Simulation summary

r²SCAN+U run on NaCrTc2O6 (space group No. 146) finished: volume = 10.9 Å³ per atom
r²SCAN+rVV10 run on CdVI4 (space group No. 8) (remark: the magnetic order is undecided) finished: net magnetization = 0.50 μB per atom
r²SCAN+U run on Ni3O4 (space group No. 65) finished: maximum spin polarization of the current over all directions = 0.0 %, maximum altermagnetic spin splitting = 0.00 eV, average AM spin splitting = 0.000 eV, energy by which the lowest altermagnetic ordering is favored over its best non-AM competitor = -1.8 meV per magnetic atom
r2SCAN meta-GGA run on Pt4AlSi (space group No. 11) finished: net magnetization = 0.00 μB per atom
r2SCAN meta-GGA run on SrV2H6 (space group No. 227) finished: mass per unit volume = 3.68 g/cm³, E_hull (compound itself excluded from the hull) = 4 meV/atom, cohesive energy = 3.22 eV/atom
r2SCAN meta-GGA run on Re2Rh2Ir (space group No. 160) finished: bulk modulus K = 344 GPa
r²SCAN+rVV10 run on Tl2HgTe2 (space group No. 72) finished: ΔEf = -0.22 eV/atom
r2SCAN meta-GGA run on CaCO3 (space group No. 62) finished: mass per unit volume = 2.68 g/cm³, E_hull (compound itself excluded from the hull) = 13 meV/atom, cohesive energy = 6.06 eV/atom [measured: density = 2.94 g/cm³ (orthorhombic, single crystal); CaCO3 (R-3c): cohesive energy = 2850 kJ/mol (standard enthalpy of atomization)]
GGA-PBE run on La2Pt3Al (space group No. 166) finished: net magnetization = 0.00 μB per atom
r2SCAN meta-GGA run on Ca2Al2O5 (space group Ima2) finished: shear modulus = 85 GPa, Young's modulus = 217 GPa
r2SCAN meta-GGA run on Cs2AgVS4 (space group Fddd) finished: volume = 31.6 Å³ per atom [measured: volume = 30.87 Å³/atom (diffraction)]
r2SCAN meta-GGA run on Mn3Ir3Ga2B (space group No. 189) finished: ΔEf = -0.48 eV/atom
r2SCAN meta-GGA run on La2MoO6 (space group No. 164) finished: volume = 12.3 Å³ per atom [measured: La2MoO6 (I-42m): volume = 14.85 Å³/atom (diffraction)]
r²SCAN+U run on NiCoF6 (space group No. 148) finished: volume = 10.9 Å³ per atom
r²SCAN+rVV10 run on HgVF6 (space group No. 2) (remark: the magnetic order is undecided) finished: net magnetization = 0.00 μB per atom
vdW-DF3-opt2 run on BaPtO3 (space group No. 221) finished: net magnetization = 0.00 μB per atom